An O atom (bonded to 1 In and 2 Ga; 2.48 Å from the defect) at interstitial H (charge -1; as a hydroxyl; nearest metals Ga at 2.5 Å, Ga at 2.6 Å, Zn at 2.6 Å, Ga at 2.8 Å and Zn at 2.9 Å) in non-crystalline InGaZnO₄ formed by cooling at 270 kelvin per picosecond was studied in DFT (r2SCAN) (remark: such values missed their lab check; a learned potential made the glass; it may ionize in a larger cell; metals trap two of the electrons, and in HSE06 such forms are almost never as stable as charge +1), where its NQCC C_Q for ¹⁷O equals 4.97 MHz and its EFG tensor asymmetry equals 0.36.
A S atom occupying an O lattice site in alpha-aluminium oxide in R3̄c (μ_tot(q = +4) = 0 μB, μ_tot(q = +3) = 1 μB) was studied in DD-r²SCAN (remark: it has rearranged away from the named sites; one charge is never the lowest (negative U); an unsure charge correction; such values missed their lab check), where its Eem^vert (e⁻ capture, initial q = +4) equals 3.06 eV, its vertical defect-to-conduction-band transition energy, initial charge +3 equals 8.52 eV, its classical (Franck-Condon) emission energy for radiative hole capture at charge +3 equals 1.63 eV and its E_opt (vertical), hole photoionization to the valence band from charge +4 equals 7.08 eV.
Within r²SCAN+rVV10, polar orthorhombic (Pca21) Hf0.5Zr0.5O2 with Er on 6.25% of the cation sites and compensating vacancies on 1.56% of the O sites ((111) film at +2% biaxial strain, one quasi-random Hf15Zr15Er2O63 cell) is found to have a Q_Bader(Er), mean of 2.21 e, a Q_Bader(Hf), mean of 2.73 e, a Q_Bader(Zr), mean of 2.69 e and a Q_Bader(O), mean of -1.36 e.
bond scission in SiH₂* yielding SiH* + H* on Si-terminated HfSi(210) (axes chosen so that b < c < a) was studied in harmonic transition-state theory on rev-vdW-DF2 (remark: this method missed its lab check on barriers), where its log₁₀ of the forward rate constant kf (s⁻¹) at 200 °C equals 7.9, its log₁₀ of the forward rate constant kf (s⁻¹) at 300 °C equals 8.9, its log₁₀ of the forward rate constant kf (s⁻¹) at 400 °C equals 9.6 and its log10 of the reverse rate coefficient in s⁻¹ per surface site at 300 °C, for unit coverages of the reacting species equals 11.1.
Within rev-vdW-DF2, the reaction cyclo[CCCH(O)CHCH]* + O* → cyclo[CCCCH(O)CH]* + OH* on Ru(10-15) (remark: this method missed its lab check) is found to have an ETS − EIS, with the reactants adsorbed separately as the initial state of 1.79 eV.
the B–Mg pair (neutral atoms, isolated) (for the lowest-energy unrestricted determinant found) was studied in scalar-relativistic r²SCAN, where its ⟨S^2⟩ at 0.3 Å separation equals 3.75, its ⟨S^2⟩ at 0.35 Å separation equals 3.75, its ⟨S^2⟩ at 0.4 Å separation equals 3.75, its ⟨S^2⟩ at 0.45 Å separation equals 3.75, its ⟨S^2⟩ at 0.5 Å separation equals 3.75 and its ⟨S^2⟩ at 0.6 Å separation equals 3.75.
Within HSE06 on r²SCAN geometries, an O atom (bonded to 3 In at 2.05 to 2.07 Å) in amorphous In-Ga-Zn oxide (In:Ga:Zn = 10:1:1) (defect-free, quenched sample 3) (remark: such values missed their lab check; a learned potential made the glass) is found to have a NQCC C_Q for ¹⁷O of 5.99 MHz.
Within scalar-relativistic CCSD(T), an isolated pair of neutral Pd atoms (lowest electronic state found, relative to the separate atoms) (remark: not checked against measurements) is found to have a V(r = 0.4 Å) of 5741.6 eV, a V(r = 0.5 Å) of 3031.7 eV, a V(r = 0.6 Å) of 1730.3 eV, a V(r = 0.7 Å) of 993.1 eV, a V(r = 0.8 Å) of 572.3 eV and a V(r = 0.9 Å) of 342.2 eV.
Substitutional Sb on the In sublattice at an anti-phase boundary on (110) in indium(III) phosphide in F4̄3m (laterally displaced from the ideal structure, net charge 0 e (e > 0)) was studied in HSE06 on r²SCAN geometries (remark: not checked against measurements; the reference site may not be converged), where its ΔE_seg (site adjacent to the fault plane, nearest position, negative = segregation favored) equals -0.534 eV.
gaseous GaCl2Br (name: bromodichlorogallium) was studied in B2GP-PLYP-D3(BJ)//ωB97X-D3(BJ), where its IE_v equals 11.28 eV.
Within RPBE//rev-vdW-DF2, the reaction CH3CHCH* → CH3CCH* + H* on Rh(111) (remark: not checked against measurements) is found to have a ΔEr (each adsorbed species calculated separately) of -0.37 eV.
Within RPA@PBEsol//r²SCAN+rVV10, atomic F adsorbed on bare Ir(111) (coverage 0.98 per nm²) (remark: not checked against measurements) is found to have an electronic adsorption energy ΔE_ads, exothermic negative of -2.65 eV.
A Sn–Zn defect pair (Sn_{Si}–Zn_{Si}) in elemental silicon (charge -1, spin 1/2, about C3v symmetry, nucleus: Zn with 3 Si at 2.33 to 2.34 Å and 1 Sn at 2.66 Å, part of the defect, 2.66 Å from the atom with the most spin) was studied in hybrid DFT (HSE06) (remark: the isotropic part lacks core polarization), where its ⁶⁷Zn HFC tensor eigenvalue of least magnitude equals -2.18 MHz, its principal component of A(⁶⁷Zn) with the second-largest absolute value equals -2.18 MHz and its largest-magnitude principal value of the ⁶⁷Zn hyperfine tensor equals 28.2 MHz.
gaseous BiCl3 (name: bismuth trichloride) was studied in ωB97X-D3(BJ), where its Hirshfeld partial charge on bismuth equals 0.62 e and its Hirshfeld charge on each Cl atom equals -0.21 e.
Ga(OH)₂(H₂O)-SbH₂ dissolved in water (initial state, bond at the dash not yet attacked) was studied in ωB97M-V/SMD//B3LYP-D4, where its Wiberg index of the scissile Ga–Sb bond to the leaving group equals 0.97, its IAO charge on the central Ga atom equals 1.00 e, its IAO charge on the leaving Sb equals 0.12 e, its energy of the highest occupied molecular orbital equals -8.536 eV and its orbital energy of the possibly diffuse LUMO equals 0.557 eV.
Heusler ScAg₂In was studied in DFT (r2SCAN), where its a-axis lattice constant equals 6.740 Å. When it is measured, a = 6.72 Å (diffraction).
The reaction O-H* + Ru(EtCp)2 → O-Ru(EtCp)* + EtCpH (Ru(EtCp)2 = bis(ethylcyclopentadienyl)ruthenium) at a full inhibitor layer of (dimethylamino)trimethylsilane (bound by SiMe3(NMe2) + H* → SiC3H9* + C2H7N; 2.5 per nm²), less one molecule per cell, on alpha-cristobalite SiO₂(101) with 4.9 surface hydroxyls per nm² present as single silanols (cell footprint 1.63 nm²) was studied in optB88-vdW//r²SCAN+rVV10 (remark: not checked against measurements; from a constrained structure, not a true saddle), where its ETS − E(separated reactants) equals 1.20 eV and its transition-state energy relative to the adsorbed state equals 2.31 eV.
Within r²SCAN+rVV10, HfCl4 adsorbed on bare Cu(111) (0.88 nm² cell) is found to have a change in surface dipole moment per simulation cell upon adsorption (positive when its positive end faces outward) of -0.14 e Å, a work function change upon adsorption of 0.31 eV, a zero-point energy (ZPE) contribution to the adsorption energy of 0.00 eV and a harmonic adsorption entropy at 250 °C and 1 bar of -166 J/(mol K).
a single Br dopant replacing a host atom 2.4 Å under the Al(111) surface (Br displaced from the lattice site after relaxation) was studied in RPBE on rescaled rev-vdW-DF2 geometries (remark: the same calculation in rev-vdW-DF2 missed its lab check on pure metals; a whole plane shifted sideways, so it may depend on the slab's size), where its substitution energy of Br for Al (Br referenced to gas-phase HBr minus ½ H₂, Al to solid Al) equals 2.09 eV and its E_seg (vs. equivalent site 4.7 Å deep, negative when this site is preferred) equals -0.38 eV.
Within HSE06 on r²SCAN+rVV10 geometries, the (100) 180° DW in polar Pca21-phase ZrO₂ (with the tetragonal pattern kept and the polar layers in register) (remark: not checked against measurements) is found to have a calculated band gap (of a single domain, on the supercell's k-mesh) of 5.52 eV, a calculated band gap (with the walls, on the supercell's k-mesh) of 5.48 eV, a valence band maximum relative to that of a single domain of 0.02 eV and a conduction band offset relative to a single domain of -0.03 eV.
Within rev-vdW-DF2, Nb_Mo point defect in suspended monolayer 2H-MoTe₂ (remark: depends on the cell's size; such values missed their lab check) is found to have a (+/0) donor level above the valence band of -0.21 eV, a (+/0) donor level below the conduction band of 1.32 eV and a charge-state transition energy E(+1/0) on the absolute vacuum scale of -5.29 eV.
Within hybrid DFT (HSE06), N on O's site in monoclinic HfO2 in P21/c (charge +2, spin 1/2, on the O site with 3 Hf at a mean 2.08 Å, about C1 symmetry, nucleus: N with 1 O at 1.39 Å and 2 Hf at 2.14 to 2.24 Å, part of the defect and with the most spin) is found to have a site-projected net spin of p character (PAW sphere) of 0.524 electrons.
Within LAK + Boltzmann transport with a constant mean free path, Pt₅AlP in P4/mmm (r2SCAN-relaxed structure) (remark: the same calculation in r2SCAN missed its lab check; a component's sign depends on the scattering that is assumed) is found to have an ordinary Hall effect (OHE) coefficient in a weak a-axis magnetic field at 295 K (negative for electrons) of -0.699 ×10⁻¹⁰ m³/C, a low-field ordinary Hall coefficient RH at 295 K for B ∥ c of 24.8 ×10⁻¹⁰ m³/C and a low-field ordinary Hall constant at 295 K, averaged over field directions (positive if hole-like) of 7.80 ×10⁻¹⁰ m³/C.
Within DD-PBE0 on HSE06 geometries, a Si–H defect pair (Si_{N}–Hᵢ) in beta-trisilicon tetranitride (charge -1, spin 1/2, on the N site with 3 Si at a mean 1.74 Å, about C1 symmetry, nucleus: Si with 4 N at 1.70 to 1.74 Å, 4.05 Å from the atom with the most spin) (remark: this charge is never the stable one) is found to have a spin density integrated over the atom's Voronoi cell of 0.005 electrons.
one Mn atom on free-standing graphene with a four-atom hole (one C and its three neighbours) (where it lands, in a periodic sheet of 68 atoms) was studied in r²SCAN+rVV10, where its adatom-side work function equals 4.38 eV.
A W atom occupying an Al lattice site in alpha-aluminum trifluoride was studied in r²SCAN with HSE06 band edges (remark: the carriers may be the host's own; a charge may not be stable), where its highest thermodynamically stable charge state equals 3 e.
Within r²SCAN+rVV10//rev-vdW-DF2, solid Ga(PEt3)Cl3 (molecular crystal, space group P21/c, 4 formula units per primitive cell) (remark: the same calculation in rev-vdW-DF2 missed its lab check on differences between like compounds) is found to have a static-lattice sublimation energy of 125.0 kJ/mol and an enthalpy of sublimation at 298 K, estimated as the static sublimation energy minus 2RT of 120.0 kJ/mol.
F_O in amorphous In-Ga-Zn-O (In:Ga:Zn = 2:3:1) (parent site O, CN = 3: Ga (1.83 Å), In (2.01 Å), In (2.33 Å)) was studied in hybrid DFT (HSE06) (remark: a learned potential made the glass; not checked against measurements; one site in one model; the ion has left its site, so it's more like an interstitial near a neutral vacancy), where its (+/-) transition level below the conduction band equals 0.01 eV.
Within transition-state theory on optB88-vdW//r²SCAN+rVV10, the reaction Ru(EtCp)2 → C14H17Ru* + H* (by C-H scission, on the surface's metal atoms; Ru(EtCp)2 = bis(ethylcyclopentadienyl)ruthenium) at a full inhibitor layer of hexamethyldisilazane (bound by SiMe3(NHSiMe3) → Si2C6H18N* + ½ H2; 1.7 per nm²) on bare TiN(100) (1.78 nm² cell, gas at 10 Pa) (remark: not checked against measurements; its electronic state is in doubt; with estimated vibrations) is found to have an Arrhenius Ea of the reaction from the adsorbed state at 250 °C of 2.29 eV, a log10[k(250 °C)/s⁻¹] for the adsorbed precursor state reacting of -8.6, a log10 of the reverse rate constant in s⁻¹ at 250 °C of 7.4 and a log10 of the reactive sticking coefficient at 250 °C of -15.9.
Within DLPNO-CCSD(T)/CBS//B3LYP-D4 plus ωB97M-V/SMD solvation, Si–O bond scission by aqueous HF in the presence of H₃O⁺ for the SiH(OH)₂–OSiH₃ cluster model of hydrogen silsesquioxane (HSQ) (3 extra explicit H2O, [preassociated etchant] = 1 M, associative mechanism) (remark: this method missed its lab check) is found to have a Gibbs energy of activation at 25 °C taken as the largest increase from the reactants or any preceding minimum of 64.4 kJ/mol and a lg(k/s⁻¹) per bond from Eyring theory at 25 °C and c(preassociated etchant) = 1 mol/L of 1.5.
Within scalar-relativistic Hartree-Fock, the O–P pair (neutral atoms, isolated) (most stable electronic state found, E = 0 for the dissociated atoms) (remark: not checked against measurements) is found to have a V(r = 0.1 Å) of 9051.9 eV, a V(r = 0.125 Å) of 6361.9 eV, a V(r = 0.15 Å) of 4710.9 eV, a V(r = 0.2 Å) of 2842.1 eV, a V(r = 0.25 Å) of 1823.7 eV and a V(r = 0.3 Å) of 1211.5 eV.
A Zn atom (bonded to 4 O; 3.78 Å from the defect) at interstitial H (charge -1; as a hydroxyl; nearest metals Zn at 2.3 Å, Zn at 2.4 Å, Ga at 2.5 Å, Ga at 2.6 Å and In at 2.6 Å) in amorphous In-Ga-Zn oxide (In:Ga:Zn = 3:1:1) was studied in DFT (r2SCAN) (remark: such values missed their lab check; a learned potential made the glass; it may ionize in a larger cell; metals trap two of the electrons, and in HSE06 such forms are almost never as stable as charge +1), where its QCC C_Q for Zn-67 equals 9.3 MHz and its EFG tensor asymmetry equals 0.64.